{"formula": "Ni-In compound Ni2In3", "sg": "No. 164", "case": "Ti substituting for Ni (TiNi), 1 out of 12", "xc": "r2SCAN", "lattice constant a [Å]": 4.424, "unit-cell parameter c [Å]": 5.323, "average nearest-neighbor distance at the 11-coordinate dopant site [Å]": 2.800, "change in cell volume per atom [%]": 2.555}
{"formula": "Ti-Co-Ir compound Ti6Co5Ir", "sg": "No. 71", "xc": "r2SCAN", "E_f [eV/atom]": -0.54}
{"formula": "Tl2Se5 (thallium selenide)", "sg": "No. 12", "xc": "HSE06", "theoretical E_g^dir [eV]": 1.005}
{"formula": "Ti6CN2(001)", "sg": "No. 136", "case": "thickness t = 18.2 Å", "xc": "HSE06", "electronic density of states near the Fermi level (within about 0.2 eV) [states/eV per atom]": 0.458}
{"formula": "FeAl2", "sg": "P4/mmm", "case": "Zn substituting for Fe, 1 in 8", "xc": "r2SCAN", "remark": "doubtful: the cell isn't fully relaxed", "substitutional energy [eV]": 1.84}
{"formula": "PtGeS", "sg": "Pca21", "case": "(010) surface, 11.8 Å film", "xc": "HSE06", "ionization energy [eV]": 5.72}
{"formula": "Zn4Se2STe", "sg": "I-42m", "xc": "PBEsol", "hole eff. mass (directional harmonic avg.) [m0]": 0.262, "Voigt–Reuss–Hill shear modulus [GPa]": 28.89, "Hill-averaged Young's modulus [GPa]": 75.43, "elastic modulus C11 [GPa]": 88.77, "elastic modulus C12 [GPa]": 52.22, "elastic modulus C13 [GPa]": 52.83}
{"formula": "Ni3Sn2Sb2 (nickel tin antimonide)", "sg": "No. 1", "case": "neutral Ni-site vacancy (VNi) (next to 2 Ni, 3 Sb and 3 Sn), 35-atom host supercell, chemical potentials taken from the elemental phases", "xc": "r²SCAN+rVV10", "remark": "doubtful: it includes the strain energy of another functional's geometry", "formation energy E_f [eV]": 0.82}
{"formula": "CsKS", "sg": "P4/nmm", "case": "(100) surface, 15.1 Å film", "xc": "MVS", "theoretical E_g [eV]": 2.69}
{"formula": "VNi5As (vanadium nickel arsenide)", "sg": "No. 123", "xc": "LDA", "remark": "doubtful", "volume [Å³/atom]": 11.5}
{"formula": "Pb2SeTe", "sg": "I41/amd", "case": "(100) surface, 15.7 Å film", "xc": "HISS+SOC", "theoretical E_g [eV]": 0.33, "measured": "bulk PbSe0.5Te0.5 (alloy, Fm-3m): band gap 0.3 eV (300 K, optical gap)"}
{"formula": "Ti4IrAu", "sg": "P4/mmm", "case": "(110) surface, 6.4 Å film", "xc": "LDA", "remark": "doubtful: it includes the strain energy of another functional's geometry", "γ_surf [J m-2]": 2.55}